θ-TaN (space group P-6m2), +1% biaxial strain in the (0001) plane, other dimensions held | DFT (PBEsol) | mean distance to the closest neighbouring atom 2.229 angstrom | shortest N–X distance (X in the first shell) 2.229 angstrom | distance from nitrogen to the furthest atom in its first coordination sphere 2.229 angstrom
PdNiAuZn (space group F-43m) | DFT (PBEsol) (remark: doubtful) | DOS within ~0.2 eV of EF 0.555 states/eV per atom
K₂BiSbF₁₂ (space group Cmmm), +3% [100] uniaxial strain | PBE+D3(BJ) | E_strain 1.169 meV per atom | uniaxial normal stress (compression negative) 0.741 GPa
Pt (space group Fm-3m) | DFT (PBE) | DOS within ~0.2 eV of EF 1.865 states/eV per atom | mean carrier speed at the Fermi energy 4.140 10⁵ m/s | arithmetic mean of the Voigt and Reuss shear moduli 54.39 GPa | E_VRH 152.3 GPa | elastic tensor component C11 312.6 GPa | elastic tensor component C12 223.8 GPa [measured: shear modulus = 61 GPa (polycrystal, 291 K, pure, cast), Young's modulus = 168 GPa (fcc), C11 = 347 GPa (fcc), C12 = 250.7 GPa (fcc, 298 K)]
Hf3TiN2 (space group Cc) | DFT (PBE) | mean Ti-site bond distance (CN = 3) 2.153 angstrom
Cr2AlNbSe6 (space group R3), +1.5% biaxial strain in the (0001) plane | PET-OMat-S (machine-learned potential) | E_strain 3.032 meV per atom | mean in-plane stress σ∥ (positive = tensile) 1.465 GPa
Mg₂Cd₂Se₃Te (space group P3m1) | DFT (PBE) | compression modulus 41 GPa
Na₃MnCPO₇ (space group P2₁/m), +1.6% [010] uniaxial strain | MACE-MPA-0 (machine-learned potential) | mean atomic volume 13 Å^3/atom [measured: unstrained Na3MnCPO7 (P21/m): volume = 12.01 Å³/atom (300 K, diffraction)]
rubidium graphite (space group P6/mmm) | PET-MAD-S 1.6 (machine-learned potential) | arithmetic mean of the Voigt and Reuss shear moduli 48.43 GPa | E_VRH 122.1 GPa | elastic tensor component C11 451.9 GPa | elastic tensor component C12 95.15 GPa | elastic tensor component C13 -4.17 GPa | elastic tensor component C33 54.13 GPa
hcp copper (space group P6₃/mmc) | PBE+D3 | calculated bandgap 0.0 eV [measured: Cu (phase not stated): band gap = 0 eV (a metal, no gap)]
HZO (space group P2₁/m), -0.5% (010) biaxial strain | PET-MAD-S 1.6 (machine-learned potential) | E_strain 0.523 meV per atom | mean in-plane stress σ∥ (positive = tensile) -1.538 GPa
Cd₂HgS₃ (space group Imm2), -2.25% (001) biaxial strain, out-of-plane dimension fixed | DFT (PBE) (remark: without LO-TO splitting) | highest-frequency Γ mode without LO–TO splitting 302 1/cm
NiAs₂S₆ (space group P-31m) | DFT (PBE) | mean atomic volume 19 Å^3/atom
zinc-blende SiGe (space group F-43m) | MS2 | calculated min. direct gap 2.519 eV
K₃YMn₂O₆ (space group Pnnm) | DFT (r2SCAN) | largest local spin magnetic moment μ_spin 3.490 μ_B
titanium mononitride | RPBE+SOC | DOS within ~0.2 eV of EF 0.436 states/eV per atom | mean carrier speed at the Fermi energy 6.857 10⁵ m/s | arithmetic mean of the Voigt and Reuss shear moduli 177.3 GPa | E_VRH 434.1 GPa | elastic tensor component C11 538.7 GPa | elastic tensor component C12 124.3 GPa [measured: shear modulus = 192 GPa (cubic), Young's modulus = 450 GPa (298 K), C11 = 625 GPa (cubic), C12 = 171 GPa (cubic)]
ScInGaN₃ (space group P3m1), -1.6% (10-10) biaxial strain | SCAN | mean atomic volume 11 Å^3/atom
SbNb₂AsO₁₀ (space group Pm), +2.4% (001) biaxial strain | DFT (r2SCAN) | distance from arsenic to the furthest atom in its first coordination sphere 2.184 angstrom | perpendicular strain ε⊥ along the (001) normal -1.020 %
CuNiAuZn (space group F-43m), on the lattice of PdNiAuZn | DFT (r2SCAN) | DOS within ~0.2 eV of EF 0.446 states/eV per atom | mean carrier speed at the Fermi energy 7.558 10⁵ m/s | largest local spin magnetic moment μ_spin 0.000 μ_B
Cr₂CN (space group P-6m2), +1.2% (10-10) biaxial strain | DFT (PBEsol) | DOS within ~0.2 eV of EF 0.474 states/eV per atom | E_strain 6.194 meV per atom | mean in-plane stress σ∥ (positive = tensile) 10.38 GPa
Ti₄AlSiC₂ (space group Pm), at 20 GPa | DFT (PBE) | DOS within ~0.2 eV of EF 0.385 states/eV per atom
NaAg4Br5 (space group C2/m), +2.4% biaxial strain in the (001) plane, other dimensions held | WC | effective mass of electrons 0.21 mₑ
WSeTe (space group P-3m1), P-3m1 order with 25% unlike pairs | PBE+D3(BJ) | energy relative to the P63mc ordering 4.830 meV per atom
Ag2PbO2 (space group C2/c), -2% uniaxial strain along [100] | DFT (PBE) | calculated bandgap 1.3 eV